DFT results

W2TiSiC4 (P3m1), -1% biaxial strain parallel to (0001)
functional: GGA-PBEsol
density of states within about 0.2 eV of the Fermi level: 0.453 states/eV per atom
energy relative to the unstrained cell: 2.355 meV/atom
mean in-plane stress, positive in tension: -3.197 GPa

yttrium oxysulphide (P-3m1), cell parameters taken from Bi2O2S
functional: HSE
calculated smallest direct gap: 4.004 eV

ZrCo3Si2 (P6/mmm)
functional: RPA@r²SCAN
remark: doubtful: it includes the strain energy of another functional's geometry
energy of formation: -0.55 eV/atom

Zr2Ir3Cd2 (R-3m), uniaxially strained by +2.4% along [1-100], zero transverse strain
functional: r²SCAN
lowest optical phonon at the zone centre (negative if imaginary): 65.86 cm⁻¹

Al7As2Sb5 (R3m)
functional: LDA
mean electron mass: 0.10 m_e

HfNbS2Te2 (P3m1)
functional: rVV10
remark: without LO-TO splitting
top optical phonon: 301 cm-1

CsCl-type PdCu
functional: WC
volume: 13.0 Å³/atom
experimental value: volume = 13.34 Å³/atom (diffraction)

NaAlSnTeSe3 (P1), pressurized to 6 GPa
functional: r²SCAN
remark: without LO-TO splitting
top optical phonon: 405 cm-1

BaSrAgBi (F-43m), +4.5% biaxial strain parallel to (111)
functional: GW (G₀W₀@r²SCAN)
calculated smallest direct gap: 0.641 eV

Ti3ZrC2As2 (P3m1)
functional: GGA-PBEsol
volume: 13.7 Å³/atom

ZrTeS4 (P2/m), sheared by +5.4% between the [100] and [010] axes
functional: rVV10
lowest optical phonon at the zone centre (negative if imaginary): 38.59 cm⁻¹

magnesium selenide (R3m), +2% uniaxial strain parallel to [1-100]
functional: r²SCAN
calculated smallest direct gap: 3.268 eV
experimental value: unstrained MgSe (zincblende, F-43m): band gap = 4.0 eV

CsRbGeBr4 (I4mm)
functional: GGA-PBEsol
mean electron mass: 0.17 m_e

ZrNi2Cu (P4/mmm)
functional: MACE-MPA-0 (machine-learned potential)
lowest optical phonon at the zone centre (negative if imaginary): 126.6 cm⁻¹

bct Si (I4/mmm), +1.5% uniaxial strain along [001], other dimensions held
functional: GGA-PBEsol
energy relative to the unstrained cell: 2.703 meV/atom
uniaxial stress, positive in tension: 2.693 GPa

Al2B6N5P3 (P3m1), -1.5% biaxial strain in the (0001) plane
functional: LDA
calculated band gap: 0.00 eV

YAu2Al (Fm-3m)
functional: mBEEF
volume: 19.3 Å³/atom

ordered In0.4Ga0.4Al0.2P (R3m)
functional: BEEF-vdW
hole mass (harmonic mean over directions): 0.210 m_e

CdHgZnSe3 (P3m1)
functional: Stillinger-Weber (force field)
volume: 26.0 Å³/atom

Ti2W3 (R-3m), +3% biaxial strain parallel to (0001)
functional: EAM (force field)
lowest optical phonon at the zone centre (negative if imaginary): 128.5 cm⁻¹

Ga3B2As5 (Imm2)
functional: GGA-PBEsol
energy of formation: -0.08 eV/atom

Cs2PbI2At2 (I4/mmm), pressurized to 1.5 GPa
functional: rev-vdW-DF2
volume: 49.6 Å³/atom

ZnPSe2S (P-1)
functional: MACE-MPA-0+D3(BJ) (machine-learned potential)
shear modulus (Hill average): 20.43 GPa
Young's modulus (Hill average): 52.35 GPa
highest zone-centre vibration of the computed cell: 528.9 cm⁻¹
Poisson's ratio (Hill average): 0.281

Sc3In3GaN7 (R3m), -1% biaxial strain parallel to (0001)
functional: r²SCAN
lattice constant a: 3.176 Å
lattice constant c: 55.06 Å
density: 6.704 g/cm³
mean distance to the nearest neighbour: 2.237 Å
shortest distance from Ga to its first shell of neighbours: 2.172 Å
longest distance from Ga to its first shell of neighbours: 2.174 Å

Nb6PtAu (Pm-3)
functional: r²SCAN
longitudinal speed of sound in a polycrystal: 5.308 km/s
transverse speed of sound in a polycrystal: 2.710 km/s
elastic Debye temperature: 348.2 K

NbCuNi6 (Cmmm), -3% biaxial strain parallel to (001)
functional: GGA-PBEsol
volume: 10.9 Å³/atom

CaCd3O4 (Pmmm)
functional: GGA-PBEsol
elastic Debye temperature: 395.2 K

ordered K0.5Rb0.5AlTe2 (P2/m)
functional: r²SCAN
mean electron mass: 0.67 m_e

Zn2SnTe2Se2 (P2), pressurized to 2 GPa
functional: r²SCAN
longest distance from Se to its first shell of neighbours: 2.572 Å
change in volume: -4.622 %

Si4CGe3 (Amm2)
functional: GGA-PBEsol
lowest optical phonon at the zone centre (negative if imaginary): 80.64 cm⁻¹

ordered Hf0.6Zr0.4S0.2Se1.8 (P3m1)
functional: vdW-DF2
hole mass (harmonic mean over directions): 0.305 m_e

ordered CdSe0.2Te0.8 (I-4m2)
functional: Stillinger-Weber (force field)
bulk modulus: 45 GPa